First-principles data

MnVS2 (space group No. 166)
functional: r²SCAN
average volume per atom: 16.7 Å³ per atom

Mo4SiP3 (space group No. 187)
functional: r²SCAN
average volume per atom: 14.6 Å³ per atom

SiOS (space group No. 6)
functional: r²SCAN
average volume per atom: 20.4 Å³ per atom

LiRuGa2 (space group No. 225)
functional: GGA-PBE
average volume per atom: 13.9 Å³ per atom
observed: volume 14.03 Å³/atom (diffraction)

V6Cr3B2C7 (space group Amm2)
functional: GGA-PBE
average volume per atom: 8.8 Å³ per atom

Ta3Re2Ni2C3 (space group No. 139)
functional: r²SCAN
average volume per atom: 11.8 Å³ per atom

Cs2BaI4 (space group No. 74)
functional: GGA-PBE
average volume per atom: 67.2 Å³ per atom

MgMnIrO6 (space group No. 149)
functional: r²SCAN
average volume per atom: 10.5 Å³ per atom

PdTeBr8 (space group No. 12)
functional: r2SCAN+rVV10
average volume per atom: 31.2 Å³ per atom

Ag3Cr2F12 (space group No. 147)
functional: r2SCAN+U
average volume per atom: 20.6 Å³ per atom

Hf3Zr2Pb2C4 (space group R-3m)
functional: r²SCAN
average volume per atom: 16.5 Å³ per atom

Tl2GeTe5 (space group No. 127)
functional: r2SCAN+rVV10
average volume per atom: 32.3 Å³ per atom

ordered CsI0.8Br0.2 (space group No. 65)
functional: HSE
average volume per atom: 61.6 Å³ per atom

ThNF (space group No. 129)
functional: HSE
average volume per atom: 16.0 Å³ per atom

Mn2OF3 (space group C2/m)
functional: r2SCAN+rVV10
average volume per atom: 11.8 Å³ per atom

BaBeSi2O6 (space group No. 4)
functional: r²SCAN
average volume per atom: 12.4 Å³ per atom